Simulation summary

formula; functional; Drude plasma energy (mean over directions) [eV]; resistivity times mean free path, ρλ (mean over directions) [10⁻¹⁶ Ω m²]; experimental value
bcc Na; PBEsol+D3(BJ); 6.321; 13.05; plasma energy = 5.7 eV (Drude fit to optical data)